Simulation summary

1. La3Au2Si4 (space group C2/m): r²SCAN+SOC density of states within about 0.2 eV of the Fermi level 0.468 states/eV per atom
2. Ca2SrCuO4 (space group Cmmm, no. 65), fixed Ca2CdCuO4 cell: TPSS density of states within about 0.2 eV of the Fermi level 0.153 states/eV per atom
3. Sr2Ni3 (space group P-3m1): PBEsol+SOC density of states within about 0.2 eV of the Fermi level 0.865 states/eV per atom
4. Co3Pd2 (space group P4/mmm, no. 123), fixed Co3Ni2 cell: BEEF-vdW density of states within about 0.2 eV of the Fermi level 0.953 states/eV per atom, spin polarisation near the Fermi level -68.78 %, largest spin moment on one atom 1.773 μB
5. Mn8Ge (space group I4/mmm, no. 139): r2SCAN density of states within about 0.2 eV of the Fermi level 1.083 states/eV per atom
6. Ti3GeSi5 (space group I4mm): r²SCAN+rVV10 density of states within about 0.2 eV of the Fermi level 0.693 states/eV per atom
7. CrAu3 (space group I4/mmm, no. 139): PBEsol density of states within about 0.2 eV of the Fermi level 0.391 states/eV per atom, spin polarisation near the Fermi level 17.83 %, largest spin moment on one atom 3.563 μB
8. MoNi7 (space group P-6m2, no. 187): HSE06 density of states within about 0.2 eV of the Fermi level 0.545 states/eV per atom, shear modulus (Hill average) 82.28 GPa, Young's modulus (Hill average) 220.8 GPa, elastic constant C11 362.8 GPa, elastic constant C12 184.2 GPa, elastic constant C13 147.8 GPa
9. ordered Ge0.75Sn0.25C (space group Pm, no. 6): PBEsol density of states within about 0.2 eV of the Fermi level 0.274 states/eV per atom
10. V5Ga4 (space group I4/mmm, no. 139): rMS-RPBEl density of states within about 0.2 eV of the Fermi level 0.483 states/eV per atom
11. VFeCoNi (space group Pmmm), on the lattice of VRuCoNi: PBEsol (remark: doubtful) density of states within about 0.2 eV of the Fermi level 0.566 states/eV per atom, mean Fermi velocity 2.924 10⁵ m/s, spin polarisation near the Fermi level -72.46 %, largest spin moment on one atom 1.920 μB, magnetocrystalline anisotropy (positive for an easy axis) -0.012 meV/atom, magnetocrystalline anisotropy per volume (positive for an easy axis) -0.166 MJ/m³
12. CoNiSe3 (space group R-3, no. 148): r2SCAN density of states within about 0.2 eV of the Fermi level 0.732 states/eV per atom
13. Ni3Pd3InSn (space group Pm, no. 6), +2% (010) biaxial strain: r2SCAN density of states within about 0.2 eV of the Fermi level 0.692 states/eV per atom, energy relative to the unstrained cell 8.694 meV/atom, mean in-plane stress, positive in tension 4.700 GPa
14. LaCuGe (space group P-6m2, no. 187), -0.75% (0001) biaxial strain: PBEsol density of states within about 0.2 eV of the Fermi level 0.681 states/eV per atom, mean Fermi velocity 2.683 10⁵ m/s, energy relative to the unstrained cell 1.593 meV/atom, mean in-plane stress, positive in tension -1.448 GPa
15. B2 MnPd (space group Pm-3m, no. 221), +1.2% (001) biaxial strain: PBEsol+SOC (remark: not the ground state) density of states within about 0.2 eV of the Fermi level 0.513 states/eV per atom, largest spin moment on one atom 3.873 μB, largest orbital moment on one atom, in size 0.027 μB [experiment: unstrained MnPd (P4/mmm): ordered moment 4.4 μB (for Mn, neutron diffraction)]
16. In4NP2Sb (space group P3m1, no. 156): AM05 density of states within about 0.2 eV of the Fermi level 0.126 states/eV per atom
17. BaPdSiGe2 (space group I4mm, no. 107), +1.5% (001) biaxial strain: v2-sregTM density of states within about 0.2 eV of the Fermi level 0.400 states/eV per atom
18. Mo2N (space group I41/amd), +3.6% shear strain between [110] and [001]: SCAN density of states within about 0.2 eV of the Fermi level 0.650 states/eV per atom
19. BaO4 (space group P2/m, no. 10), fixed SrO4 cell: BEEF-vdW (remark: doubtful: a missing or small moment may come from starting with too little spin, or none) density of states within about 0.2 eV of the Fermi level 1.577 states/eV per atom
20. Np (space group P4/nmm, no. 129): r2SCAN density of states within about 0.2 eV of the Fermi level 1.839 states/eV per atom, mean Fermi velocity 2.403 10⁵ m/s, shear modulus (Hill average) 97.34 GPa, Young's modulus (Hill average) 250.9 GPa, energy relative to the Pnma structure 96.91 meV/atom, Poisson's ratio (Hill average) 0.289 [experiment: Np (Pnma): shear modulus 82 GPa (polycrystal, 298 K, From ultrasonic shear speed), Young's modulus 200 GPa (polycrystal, 298 K, From ultrasonic longitudinal and shear speeds), Poisson's ratio 0.22 (polycrystal, 298 K, From ultrasonic longitudinal and shear speeds)]
21. Sr2IrO4 (space group I4/mmm, no. 139), 15 GPa: rev-vdW-DF2 density of states within about 0.2 eV of the Fermi level 0.467 states/eV per atom
22. Ti3Te4 (space group C2/m), at 3 GPa: r2SCAN density of states within about 0.2 eV of the Fermi level 0.742 states/eV per atom
23. HfZrVS6 (space group R3, no. 146): MGGAC density of states within about 0.2 eV of the Fermi level 0.571 states/eV per atom, spin polarisation near the Fermi level 98.28 %, largest spin moment on one atom 1.286 μB
24. Y2Co5P2 (space group P4/mmm, no. 123): HSE06 (remark: doubtful: it relaxed to a cell whose proportions differ from the given one's by over 8%) density of states within about 0.2 eV of the Fermi level 0.185 states/eV per atom, spin polarisation near the Fermi level 7.30 %, largest spin moment on one atom 2.069 μB
25. TaC (space group P6_3/mmc, no. 194), wurtzite input cell: r2SCAN density of states within about 0.2 eV of the Fermi level 0.402 states/eV per atom, mean Fermi velocity 6.574 10⁵ m/s, energy relative to the rocksalt structure 137.3 meV/atom
26. Zr2InN MAX phase, +0.8% (0001) biaxial strain: HISS density of states within about 0.2 eV of the Fermi level 0.338 states/eV per atom, energy relative to the unstrained cell 1.887 meV/atom, mean in-plane stress, positive in tension 2.341 GPa
27. IrNiCuAl (space group P4mm, no. 99): vdW-DF-cx density of states within about 0.2 eV of the Fermi level 0.688 states/eV per atom, mean Fermi velocity 3.105 10⁵ m/s
28. A15 V3Pt (space group Pm-3n): PBEsol density of states within about 0.2 eV of the Fermi level 1.454 states/eV per atom
29. Mo3Au2 (space group I4/mmm, no. 139): PBEsol density of states within about 0.2 eV of the Fermi level 0.838 states/eV per atom, shear modulus (Hill average) 62.54 GPa, Young's modulus (Hill average) 171.2 GPa, elastic constant C11 243.7 GPa, elastic constant C12 195.2 GPa, elastic constant C13 199.2 GPa
30. HfTaSnTe6 (space group P3m1, no. 156): r²SCAN+D3(BJ) density of states within about 0.2 eV of the Fermi level 0.418 states/eV per atom
31. hexagonal Ni2In (space group P6_3/mmc, no. 194): mBEEF density of states within about 0.2 eV of the Fermi level 0.666 states/eV per atom
32. Ti6ZnBi2 (space group P-62m, no. 189): LDA density of states within about 0.2 eV of the Fermi level 0.754 states/eV per atom